Crystal; Symmetry; System; Method; Result; measured
Pt2Hf; I4/mmm; -; DFT-r2SCAN; "lattice constant a 3.439 Å; lattice constant c 8.709 Å; density 18.34 g/cm³; mean distance to the nearest neighbour 2.789 Å"; -
Cu2SiSe3; Cmc21; -; DFT-r2SCAN; "lattice constant a 11.56 Å; lattice constant b 6.718 Å; lattice constant c 6.397 Å; density 5.244 g/cm³; mean distance to the nearest neighbour 2.317 Å"; Cu2SiSe3 (β, monoclinic, Cc): density 5.237 g/cm³ (X-ray density)
BaMg2O3; Immm; -; DFT-HSE06; "lattice constant a 3.577 Å; lattice constant b 4.173 Å; lattice constant c 10.59 Å; density 4.917 g/cm³; mean distance to the nearest neighbour 2.151 Å"; -
AlGa4BN6; R3; -; DFT-HSE06; "lattice constant a 5.313 Å; lattice constant c 14.93 Å; density 5.472 g/cm³; mean distance to the nearest neighbour 1.778 Å; shortest distance from Ga to its first shell of neighbours 1.876 Å; longest distance from Ga to its first shell of neighbours 1.985 Å"; -
Rb2K2SeS; Pmn21; -1% biaxial strain in the (010) plane; DFT-r2SCAN; "lattice constant a 5.039 Å; lattice constant b 8.468 Å; lattice constant c 9.537 Å; density 2.939 g/cm³; mean distance to the nearest neighbour 3.254 Å; shortest distance from K to its first shell of neighbours 3.147 Å"; -
Si2N2O; Cmc21; ε_[001] = -1.5%, uniaxial; DFT-r2SCAN; "lattice constant a 8.906 Å; lattice constant b 5.509 Å; lattice constant c 4.783 Å; density 2.836 g/cm³; mean distance to the nearest neighbour 1.660 Å; shortest distance from O to its first shell of neighbours 1.626 Å"; "Si2N2O (Cmc21): a = 8.891, b = 5.478, c = 4.83 Å (diffraction, on the paper's own axes); unstrained Si2N2O (sinoite, Cmc21): density 2.84 g/cm³"
Ni6TiZr; Cmmm; -; DFT-r2SCAN; "lattice constant a 5.140 Å; lattice constant b 7.343 Å; lattice constant c 5.164 Å; density 8.371 g/cm³; mean distance to the nearest neighbour 2.520 Å"; -
SnAl2ZnO6; R3; -; DFT-r2SCAN; "lattice constant a 5.023 Å; lattice constant c 13.37 Å; density 5.698 g/cm³; mean distance to the nearest neighbour 1.905 Å"; -
GeSiC2; P-6m2; at 4.5 GPa; r²SCAN+D3(BJ); "lattice constant a 3.129 Å; lattice constant c 6.317 Å; density 3.867 g/cm³; mean distance to the nearest neighbour 1.807 Å; shortest distance from C to its first shell of neighbours 1.807 Å; longest distance from C to its first shell of neighbours 1.807 Å"; -
MgCd2Zn3Te6; Pmm2; -; DFT-r2SCAN; "lattice constant a 4.452 Å; lattice constant b 4.455 Å; lattice constant c 19.09 Å; density 5.309 g/cm³; mean distance to the nearest neighbour 2.712 Å"; -
NiZrHfS4; Cm; -1% isotropic strain within the (001) plane; DFT-r2SCAN; "lattice constant a 13.05 Å; lattice constant b 3.636 Å; lattice constant c 6.287 Å; density 5.743 g/cm³; mean distance to the nearest neighbour 2.350 Å; shortest distance from Hf to its first shell of neighbours 2.507 Å"; -
Cu2SiS2Te; Imm2; at a pressure of 8 GPa; DFT-r2SCAN; "lattice constant a 3.782 Å; lattice constant b 10.92 Å; lattice constant c 5.360 Å; density 5.203 g/cm³; mean distance to the nearest neighbour 2.205 Å; shortest distance from S to its first shell of neighbours 2.094 Å"; -